Simulation summary

When NiS2 (Pa-3) is measured, the band gap is 0.3 eV (vaesite, 300 K, approximate value).
Task: estimate the G₀W₀@r²SCAN with spin-orbit coupling result for pyrite-type NiS2 (space group Pa-3, cubic) (r2SCAN-optimized structure).
Answer: calculated band gap 1.0 eV

Experimentally, MnFe2O4 (Fd-3m) has a bulk modulus of 185 GPa (spinel).
Q: What does optB86b-vdW give for spinel MnFe2O4 (space group Fd-3m)?
A: The bulk modulus B0 is 160 GPa.

Q: What does PBE0 give for Cs3Bi2I6Cl3 (space group P-3m1, trigonal)?
A: The volume per atom is 44 Å³ per atom.

Task: estimate the DFT (PBEsol) result for C14 HfMn2.
Answer: net magnetization 0.2 Bohr magnetons per atom

Task: estimate the optB86b-vdW result for LiN3 (space group C2/m, monoclinic).
Answer: elastic stiffness constant C33 147 GPa, elastic stiffness constant C44 2.0 GPa and elastic stiffness constant C66 22.3 GPa

Q: What does DFT (PBEsol) give for Cs2Ba3(P2O7)2 (space group P2_12_12_1, orthorhombic)?
A: The E_form is -2.7 eV per atom.

Task: estimate the OFR2 result for cementite (Fe3C) (space group Pnma).
Answer: m_spin(Fe) 2.01 Bohr magnetons

Q: What does revTPSS give for Bi2ZnB2O7 (space group Pba2)?
A: The G (polycrystalline average) is 44.8 GPa, the aggregate Young's modulus is 117 GPa, the isotropic Poisson's ratio is 0.303, the elastic stiffness constant C11 is 165 GPa, the elastic stiffness constant C12 is 65.8 GPa and the elastic stiffness constant C13 is 69.3 GPa.

Task: estimate the PBEsol with its own U and V result for pyrochlore Sn2Ta2O7 (r2SCAN-optimized structure).
Answer: calculated band gap 2.1 eV

Measurements on CdCl2 (R-3m) find a cohesive energy of 177.6 kcal/mol, or 2.567 eV per atom (298 K).
Q: What does r2SCAN meta-GGA give for CdCl2 (space group R-3m, rhombohedral)?
A: The cohesive energy E_coh is 2.60 eV per atom.

Task: estimate the r²SCAN, Reuss's bound, as under hydrostatic pressure result for PbFeO(BO3) (space group Pnma, orthorhombic).
Answer: bulk modulus B0 55 GPa

In experiments on KEuGeS4 (P21), the band gap is 1.71 eV.
Q: What does HSE06 hybrid DFT give for KEuGeS4 (space group P2_1, monoclinic) (geometry from r2SCAN plus rVV10 nonlocal correlation)?
A: The calculated band gap is 0.7 eV.

Q: What does optB86b-vdW give for C14 ScFe2 (space group P6_3/mmc, hexagonal)?
A: The m_spin(Sc) is 0.33 Bohr magnetons and the m_spin(Fe) is 1.58 Bohr magnetons.

Measurements on NaI (Fm-3m) find a Debye temperature of 165 K (calorimetric).
Q: What does B3LYP give for NaI (space group Fm-3m)?
A: The Debye temperature (ΘD) is 154 K.

As measured, PbBi2S4 (Pnma) has a bulk modulus of 51 GPa (galenobismutite, single crystal, third-order Birch-Murnaghan fit to 20.9 GPa, X-ray diffraction under pressure).
Q: What does PBE0 give for PbBi2S4 (space group Pnma) (remark: it relaxed far from the starting structure)?
A: The bulk modulus B0 is 28 GPa.

When BaO (Fm-3m) is measured, the formation enthalpy is -548 kJ/mol (298.15 K).
Q: What does PET-OMat (a learned potential that was trained on PBE), at its own relaxed structure and not DFT's give for B1 BaO?
A: The E_form is -2.5 eV per atom.

When Tl2S (R3) is measured, the volume is 28.91 Å³/atom (diffraction).
Task: estimate the BLYP result for Tl2S (space group R3).
Answer: volume per atom 71 Å³ per atom

In the lab, LuVO4 (I41/amd) shows a band gap of 3.76 eV (optical absorption).
Task: estimate the LC-ωPBE result for zircon-type LuVO4 (space group I41/amd) (on the r2SCAN structure).
Answer: calculated band gap 9.9 eV

Experimentally, NaBF4 (Cmcm) has a formation enthalpy of -1844.7 kJ/mol, or -3.1865 eV/atom (298 K).
Task: estimate the r2SCAN meta-GGA result for ferruccite (NaBF4) (space group Cmcm, orthorhombic).
Answer: E_form -3.2 eV per atom

In the lab, CaBr2 (Pnnm) shows a = 6.584, b = 6.871, c = 4.342 Å (diffraction, on the paper's own axes).
Task: estimate the PBE+D3 result for CaCl2-type CaBr2 (space group Pnnm).
Answer: lattice parameter a 6.475 angstrom, lattice constant b 6.888 angstrom and c-axis lattice parameter 4.300 angstrom

When Sr4V2O4(Se2O5)(SeO3)4 (Fdd2) is measured, the volume is 14.90 Å³/atom (296 K, diffraction).
Task: estimate the DFT (PBEsol) result for Sr4V2O4(Se2O5)(SeO3)4 (space group Fdd2, orthorhombic).
Answer: volume per atom 15 Å³ per atom

Measurements on PbSe (Fm-3m) find a shear modulus of 25.4 GPa, a Young's modulus of 64.8 GPa, a Poisson's ratio of 0.28, a C11 of 123.7 GPa (300 K) and a C12 of 19.3 GPa (rock salt, 298 K).
Q: What does rev-vdW-DF2 give for rock-salt PbSe (space group Fm-3m)?
A: The G (polycrystalline average) is 28.7 GPa, the aggregate Young's modulus is 72.6 GPa, the isotropic Poisson's ratio is 0.262, the elastic stiffness constant C11 is 131 GPa, the elastic stiffness constant C12 is 10.7 GPa and the elastic stiffness constant C13 is 10.7 GPa.

In the lab, CaMn2O4 (Pbcm) shows a = 3.127, b = 9.899, c = 9.627 Å (2 K, diffraction, on the paper's own axes).
Task: estimate the r2SCAN meta-GGA result for CaMn2O4 marokite.
Answer: lattice parameter a 3.164 angstrom, lattice constant b 9.946 angstrom and c-axis lattice parameter 9.672 angstrom

Task: estimate the G₀W₀@r²SCAN, plus r²SCAN's shift by spin-orbit coupling result for CsBi3Se5 (space group Pnma, orthorhombic) (geometry from r2SCAN plus rVV10 nonlocal correlation).
Answer: calculated band gap 1.1 eV

Q: What does r²SCAN+rVV10 give for Tl2Hg3S4 (space group C2/c)?
A: The E_form is -0.3 eV per atom.

In the lab, Zn3In2S6 (P3m1) shows an optical gap of 2.74 eV (extrapolated as for an indirect gap, at room temperature, by diffuse reflectance, on a powder).
Q: What does HSE06 hybrid DFT give for Zn3In2S6 (space group P3m1, trigonal) (geometry from r2SCAN plus rVV10 nonlocal correlation)?
A: The calculated band gap is 0.8 eV.

Q: What does r2SCAN meta-GGA give for brownmillerite Ca2Fe2O5?
A: The bulk modulus B0 is 138 GPa.

Task: estimate the HSE06+D3 result for cryolite-type K3YF6 (space group P2_1/c, monoclinic) (remark: the highest polar mode's).
Answer: νTO(Γ) 420 cm⁻¹

Measurements on CdCr2S4 (Fd-3m) find an electronic permittivity of 7.84 (spinel, 300 K).
Task: estimate the PBE+D3 result for spinel CdCr2S4 (space group Fd-3m, cubic) (remark: D3 may have made this false).
Answer: electronic part of the relative permittivity (εel) 10.3

Experiment gives Rb3Ta2AsS11 (Cc) a volume of 25.67 Å³/atom (100 K, diffraction).
Q: What does MS2 give for Rb3Ta2AsS11 (space group Cc)?
A: The volume per atom is 27 Å³ per atom.

Task: estimate the AM05 result for TaCl3 (space group C2/m, monoclinic) (remark: it relaxed far from the starting structure).
Answer: m_spin(Ta) 0.00 Bohr magnetons

Q: What does PBE0 give for Mn3O4 (space group I4_1/amd, tetragonal)?
A: The elastic stiffness constant C33 is 162 GPa, the elastic stiffness constant C44 is 56.4 GPa and the elastic stiffness constant C66 is 27.6 GPa.